DFT results

half-Heusler ScNiSb (F-43m), at 2.5 GPa; r2SCAN meta-GGA; hole mass (harmonic mean over directions) 0.326 m_e
LaMgBN (P4/nmm); PET-OMat-S (machine-learned potential); shear modulus (Hill average) 45.53 GPa; Young's modulus (Hill average) 116.8 GPa; elastic constant C11 139.9 GPa; elastic constant C12 90.64 GPa; elastic constant C13 39.47 GPa; elastic constant C33 185.9 GPa
SnGeO4 (I41/a); DFT (PBEsol); density 6.799 g/cm³; mean distance to the nearest neighbour 1.839 Å; lattice constant a 4.825 Å; lattice constant c 10.71 Å; mean distance from the Sn site to its 8 nearest neighbours 2.199 Å
Au2Bi (Fd-3m), at 6 GPa; DFT-LDA; density of states within about 0.2 eV of the Fermi level 0.218 states/eV per atom
alpha-Ti (P63/mmc), at 3 GPa; DFT (PBEsol); change in volume -2.378 %
A15 Nb₃Ir; r2SCAN meta-GGA; volume 17.1 Å³/atom [lab value: volume 16.89 Å³/atom (diffraction)]
IrAl₃ (P6₃/mmc, #194); r2SCAN meta-GGA; density of states within about 0.2 eV of the Fermi level 0.205 states/eV per atom
SrGaSiH (P3m1, #156), +3.6% (0001) biaxial strain; PET-OMat-S (machine-learned potential); volume 19.9 Å³/atom [lab value: unstrained SrGaSiH (P3m1): volume 19.00 Å³/atom (diffraction)]
GaSb, +1% (001) biaxial strain; PET-MAD-S 1.6 (machine-learned potential); energy relative to the unstrained cell 1.388 meV/atom; mean in-plane stress, positive in tension 0.746 GPa
graphite (C) (P63/mmc), -1.5% uniaxial strain along [11-20]; rev-vdW-DF2; volume 8.6 Å³/atom [lab value: unstrained C (P63/mmc): volume 8.82 Å³/atom (diffraction)]
LiOsO3 (R3c), on the lattice of LiNbO3; DFT (PBE); density of states within about 0.2 eV of the Fermi level 0.701 states/eV per atom
hcp Mg (P63/mmc); PET-OMAD-S (machine-learned potential); elastic constant C44 18.27 GPa; Poisson's ratio (Hill average) 0.266; longitudinal speed of sound in a polycrystal 5.853 km/s; transverse speed of sound in a polycrystal 3.303 km/s; elastic Debye temperature 388.0 K [lab value: C44 16.4 GPa (hcp, single crystal), Poisson's ratio 0.291, longitudinal speed of sound 5.74 km/s (ultrasonic), transverse speed of sound 3090 m/s, Debye temperature 400 K (compiled low-temperature limit)]
Nb, +0.75% (001) biaxial strain; EAM (force field); energy relative to the unstrained cell 1.365 meV/atom; mean in-plane stress, positive in tension 1.571 GPa
stishovite (SiO₂) (P4₂/mnm, #136), uniaxially strained by -2.4% along [110]; AM05; hole mass (harmonic mean over directions) 1.157 m_e
2H-ZnS, under an applied pressure of 16 GPa; GW (G0W0 from PBEsol); theoretical smallest direct gap 4.096 eV [lab value: ZnS (2H, P63mc) at ambient pressure: band gap 3.91 eV (2 K, gap at Gamma)]
hexagonal diamond Si (P63/mmc), +2% biaxial strain in the (0001) plane; PET-OMAD-S (machine-learned potential); energy relative to the unstrained cell 9.331 meV/atom; mean in-plane stress, positive in tension 3.663 GPa
TiCoCuAl (P4mm); r2SCAN meta-GGA; density of states within about 0.2 eV of the Fermi level 0.634 states/eV per atom; mean Fermi velocity 3.024 10⁵ m/s; Drude plasma energy (mean over directions) 4.121 eV; Drude plasma energy (in the basal plane) 4.420 eV; Drude plasma energy (along c) 3.446 eV; resistivity times mean free path, ρλ (mean over directions) 11.88 10⁻¹⁶ Ω m²
cubic BaSnO₃, under an applied pressure of 5 GPa; r2SCAN+D3(BJ); electron effective mass 0.21 m_e [lab value: BaSnO3 (cubic perovskite, Pm-3m): electron mass 0.19 m_e (film, 1.6e+19 carriers per cm³, at or below this carrier density)]
In₂AlP₂As (P3m1, #156); GW (G0W0 from PBE); theoretical smallest direct gap 1.685 eV
Co₃NiAl₄ (Im3̄m, #229); DFT (PBE); density of states within about 0.4 eV of the Fermi level 0.527 states/eV per atom; spin polarisation near the Fermi level 13.97 %; largest spin moment on one atom 0.225 μB
wurtzite GaN (P63mc), -3% uniaxial strain along [0001]; DFT (PBE); volume 11.5 Å³/atom [lab value: unstrained GaN (P63mc): volume 11.52 Å³/atom (diffraction)]
Cu3Au-type NbIr₃; DFT-LDA; density of states within about 0.2 eV of the Fermi level 0.390 states/eV per atom; mean Fermi velocity 6.249 10⁵ m/s; shear modulus (Hill average) 230.2 GPa; Young's modulus (Hill average) 570.6 GPa; elastic constant C11 595.8 GPa; elastic constant C12 249.1 GPa
antifluorite Li2Te (Fm-3m), +1.2% uniaxial strain along [111]; DFT-LDA; hole mass (harmonic mean over directions) 0.452 m_e
B2 TiRu, +0.5% (001) biaxial strain; MACE-MPA-0 (machine-learned potential); energy relative to the unstrained cell 1.047 meV/atom; mean in-plane stress, positive in tension 2.291 GPa
alpha-Cr, under an applied pressure of 4 GPa; DFT (PBEsol); density of states within about 0.2 eV of the Fermi level 0.679 states/eV per atom; mean Fermi velocity 5.455 10⁵ m/s; shear modulus (Hill average) 134.8 GPa; Young's modulus (Hill average) 351.9 GPa; elastic constant C11 557.0 GPa; elastic constant C12 174.1 GPa [lab value: Cr (Im-3m) at ambient pressure: shear modulus 115.4 GPa, Young's modulus 280 GPa (bulk), C12 67.8 GPa (single crystal, 300 K); Cr (bcc, Im-3m) at ambient pressure: C11 350 GPa (single crystal, 298 K)]
hcp Ag (P63/mmc); revPBE; density of states within about 0.2 eV of the Fermi level 0.289 states/eV per atom; mean Fermi velocity 13.39 10⁵ m/s; Drude plasma energy (mean over directions) 8.922 eV; Drude plasma energy (in the basal plane) 8.949 eV; Drude plasma energy (along c) 8.866 eV; resistivity times mean free path, ρλ (mean over directions) 8.738 10⁻¹⁶ Ω m² [lab value: Ag (Fm-3m): plasma energy 9.1 eV (Drude, interband term separate), plasma energy 9.2 eV (Drude plasma energy)]
ordered Sc₀.₅Al₀.₅N (P4/mmm, #123); mBJ; theoretical band gap 1.67 eV
2H-SnS₂ (P3̄m1, #164), under an applied pressure of 1.5 GPa; PBE+D3(BJ); shear modulus (Hill average) 28.15 GPa; Young's modulus (Hill average) 70.83 GPa; elastic constant C11 138.1 GPa; elastic constant C12 39.54 GPa; elastic constant C13 24.78 GPa
CsCl-type LiPb; LAK; formation energy -0.25 eV/atom [lab value: formation enthalpy -61.2 kJ/mol (β-brass type, 298 K)]
CsCl-type YZn; DFT (PBE); volume 22.5 Å³/atom [lab value: volume 22.56 Å³/atom (diffraction)]
ZnCNi3 (Pm-3m); DFT (PBEsol); volume 10.3 Å³/atom
WTaSi (Ima2, #46); MACE-MPA-0 (machine-learned potential); volume 15.0 Å³/atom